Simulation summary

With PBE+D3, we obtain for Mg substituting for Al (next to 3 As and 1 P) in ordered AlP₀.₅As₀.₅ in R3m, No. 160 (under +0.5% of biaxial strain in the (0001) plane ({111} on the underlying cubic axes), 1 in 14) a substitution energy of 0.89 eV.
Measurements on undoped SiO2 (phase not stated) find a band gap of 9.0 eV (indirect). With HSE06@PBE, we obtain for neutral interstitial O in SiO₂ in Pna2₁, No. 33 (24-atom cell) a computed widest gap near the Fermi level of 6.761 eV and a computed gap between filled and empty levels of 6.761 eV.
With DFT (PBE), we obtain for wurtzite GaSb in P63mc a volume of 29.9 Å³/atom.
Calculations on the ordered CdSe₀.₂Te₀.₈ (112̄0) surface in R3m, No. 160 (6.9 Å film) with r2SCAN meta-GGA (remark: doubtful: it includes the strain energy of another functional's geometry) yield a surface energy of 0.29 J/m2.
In experiments on bulk KLaTiO4 (P4/nmm), the band gap is 4.09 eV (powder). Calculations on the KLaTiO₄ (100) surface in P4/nmm, No. 129 (9.5 Å film) with HSE06 hybrid DFT yield a computed smallest direct gap of 4.219 eV.
With AM05, we obtain for La2BiAlO6 in R-3 a computed band gap of 1.94 eV.
With PET-OMat-S (machine-learned potential), we obtain for NaLiSi4N6 in Cm a bulk modulus of 167 GPa.
When NbC (Fm-3m) is measured, the mean surface energy is 2.35 J/m². With SevenNet-l3i5 (machine-learned potential), we obtain for the rock-salt NbC (001) surface in Fm3̄m, No. 225 (17.9 Å film) a surface energy of 1.58 J/m2.